Simulation summary

According to DFT (PBEsol), HfGe$_{2}$O$_{6}$ (P$\bar{3}$1m, #162) has an electronic permittivity of 4.53, a lowest optical vibration at Γ of 172 cm⁻¹ and a highest vibration at Γ, with the longitudinal shift of 752 cm⁻¹.

At the a hybrid's calculation of manganese's light (HSE06 ΔSCF on r2SCAN+U's structure, scaled to measurement) level, Sr$_{3}$MgTa$_{2}$O$_{9}$ (strontium magnesium tantalate) (P2$_{1}$/c, #14) (ion: Mn2+) shows an energy of Mn²⁺'s emission of 1.5 eV.